Within r²SCAN, a neutral La vacancy in LaRhGa (space group P4/nmm) (24-atom cell) is found to have a mean density of states in a window of roughly ±0.4 eV centred on E$_F$ of 0.629 states/eV per atom.
The (11-20) surface of LaIrCoO6 (space group P312) (5.0 Å film) was studied in r²SCAN+rVV10, where its net spin moment equals 0.56 μ_B/atom.
Within rVV10, LiH$_2$N (space group C2/c) is found to have a directional harmonic mean hole mass ⟨1/m$_h$*⟩⁻¹ of 1.105 m_e.
1T-tantalum disulfide was studied in HSE12s+SOC, where its mean density of states in a window of roughly ±0.4 eV centred on E$_F$ equals 0.401 states/eV per atom.
Within r²SCAN, a (001)-oriented surface of Ni$_3$P (trinickel phosphide) (space group Cmcm) (13.1 Å film) is found to have a vacuum work function of 4.05 eV.
A (110)-oriented surface of YNiF$_5$ (space group C2/c) (10.1 Å film) was studied in GGA-PBEsol (remark: not the ground state), where its surface energy per unit area equals 0.75 J m⁻².
A nanosheet of AgCrP$_2$S$_6$ (silver chromium thiophosphate) (space group P2/c) (2 layers) was studied in HSE03 (remark: not the ground state), where its calculated VBM–CBM gap equals 1.98 eV. As measured, bulk AgCrP2S6 (P2/c) has an optical gap of 1.32 eV (300 K, absorption onset from transmission and reflection).
Within DFT-LDA, a neutral Sn vacancy (site 1 of 4) in Y$_3$Sn$_7$ (space group Cmmm) (30-atom cell) is found to have a mean density of states in a window of roughly ±0.4 eV centred on E$_F$ of 0.404 states/eV per atom.
A (100)-oriented surface of USiSe (space group I4/mmm) (5.8 Å film) was studied in DFT-LDA, where its vacuum work function equals 3.96 eV.
A neutral Zn vacancy (next to 3 S and 1 Te) in Zn$_3$S$_2$Te (space group Imm2) (30-atom cell) was studied in vdW-DF2 (remark: doubtful), where its net magnetic moment of the simulation cell (spin only) equals 0.350 Bohr magnetons and its largest local spin magnetic moment μ$_{spin}$ equals 0.085 Bohr magnetons.
Within M06-SX, MgCd$_3$Sn$_2$O$_8$ (space group Pm) is found to have a calculated largest energy gap near the Fermi level of 2.909 eV and a calculated E$_{LUMO}$ − E$_{HOMO}$ of 2.909 eV.
Within SG4, a nanosheet of Sb$_2$SeTe$_2$ (space group P2/m) (1 layer) is found to have a calculated VBM–CBM gap of 0.51 eV. Experimentally, bulk Sb2SeTe2 (alloy, R-3m) has a band gap of 0.24 eV (300 K, infrared transmission).
Ca$_3$Hf$_2$SnN$_6$ (space group C2/m) was studied in SevenNet-0 (machine-learned potential), where its Voigt–Reuss–Hill shear modulus equals 78.30 GPa, its Hill-averaged Young's modulus equals 197.1 GPa, its highest Γ-point phonon frequency of the simulation cell equals 539.9 cm-1, its alloy formation enthalpy from the R$\bar{3}$m parent compounds CaHfN$_2$ and CaSnN$_2$ equals 8.706 meV/atom, its VRH Poisson's ratio equals 0.259 and its polycrystalline longitudinal sound velocity equals 5.823 km/s.
InAuAs$_2$ (space group P$\bar{1}$) was studied in GGA-PBEsol, where its cell volume per atom equals 21.6 A^3/atom.
Within HSE, a neutral Br vacancy in a sheet of LuH$_2$Br (32-atom cell) is found to have a calculated largest energy gap near the Fermi level of 1.126 eV, a calculated E$_{LUMO}$ − E$_{HOMO}$ of 1.126 eV, a net magnetic moment of the simulation cell (spin only) of 1 Bohr magnetons and a largest local spin magnetic moment μ$_{spin}$ of 0.108 Bohr magnetons.
Within r²SCAN, a neutral Mg antisite on the Ru site in Mg$_3$Ru$_3$Ga$_2$B (space group P$\bar{6}$2m) (27-atom cell, from the pure elements) is found to have an E$_f$ of 0.61 eV.